Calculated properties

DFT (r2SCAN) run on NaTl (Fd-3m) finished: mean atomic volume = 26.2 Å³/atom; vs measured: volume 25.97 Å³/atom (diffraction)